We ran r2SCANh on Fe₂BP₃O₁₂ (P6₃/m) (remark: in its own antiferromagnetic order) and found that its magnetic moment is 0.00 Bohr magnetons per atom. We ran r2SCAN with independent particles and G0W0's gap, where absorption reaches 1 per μm on cubic dimagnesium stannide (geometry optimized with r2SCAN) (remark: by direct transitions alone, 1.68 eV above the indirect gap) and found that its calculated optical bandgap is 2.12 eV. Experimentally, it has a band gap of 0.33 eV (antifluorite, 0 K). When alpha-divanadium pentoxide (Pmmn) is calculated with RPBE (remark: it relaxed far from the starting structure), the unit-cell edge length a is 3.601 angstrom, the unit-cell edge length b is 11.503 angstrom and the unit-cell edge length c is 6.002 angstrom. Measurements on it find a = 11.493, b = 3.562, c = 4.369 Å (powder X-ray diffraction, on the paper's own axes). We ran OFR2 on orthorhombic Ag₈SnSe₆ and found that its volume per atom is 22.5 A^3/atom. Experiment gives it a volume of 22.80 Å³/atom (diffraction). We ran PBE+D3 on indium tribromide (InBr₃) (C2/m) and found that its enthalpy of formation is -0.83 eV/atom. Experiment gives it a formation enthalpy of -428.9 kJ/mol (298.15 K). We ran G₀W₀@r2SCAN, plus r2SCAN's shift by spin-orbit coupling on Cs2MgSn3Se8 (P212121) (on the r2SCAN+rVV10 structure) and found that its calculated minimum direct energy gap is 2.62 eV. In experiments on it, the band gap is 1.92 eV (orthorhombic). We ran RPBE on dolerophanite (copper(II) oxysulfate) and found that its volume per atom is 13.4 A^3/atom. Measurements on Cu2O(SO4) (C2/m) find a volume of 11.94 Å³/atom (diffraction). When hexagonal Laves phase NbFe₂ is calculated with MACE-MPA-0 (a learned potential that was trained on PBE), at its own relaxed structure and not DFT's, the enthalpy of formation is -0.13 eV/atom. Measurements on it find a formation enthalpy of -61.4 kJ/mol (C14). We ran r2SCAN0 on Tl₃CuNb₂Se₁₂ (P2₁/c) (at the r2SCAN+rVV10 geometry) and found that its calculated band-gap energy is 2.48 eV. When barium zinc fluoride (BaZnF₄) (Cmc2₁) is calculated with PBE0, Reuss's bound, as under hydrostatic pressure, the bulk modulus B is 58 GPa. We ran revTPSS on WOCl4 (I4) (remark: it relaxed far from the starting structure) and found that its unit-cell edge length a is 10.530 angstrom and its unit-cell edge length c is 3.945 angstrom. Experiment gives it a = 8.48, c = 3.995 Å (crystal structure determination). When Ag₇PbP₃S₁₂ (P2₁/c) is calculated with MS2, the volume per atom is 21.5 A^3/atom. In the lab, Ag7PbP3S12 (P21/c) shows a volume of 21.37 Å³/atom (293 K, diffraction). When PrH2 (Fm-3m) is calculated with DFT-LDA, the enthalpy of formation is -0.75 eV/atom. In experiments on it, the formation enthalpy is -200 kJ/mol (single crystal, 298 K). We ran r2SCAN+rVV10 on NaCrSi2O6 (C2/c) and found that its cohesive energy (Ec) is 5.98 eV/atom. When La2MgTiO6 (P21/c) (on the r2SCAN structure) is calculated with HSE06 hybrid DFT, the calculated minimum direct energy gap is 4.94 eV. When europic fluoride (EuF₃) (Pnma) is calculated with optB88-vdW, the magnetic moment is 1.50 Bohr magnetons per atom.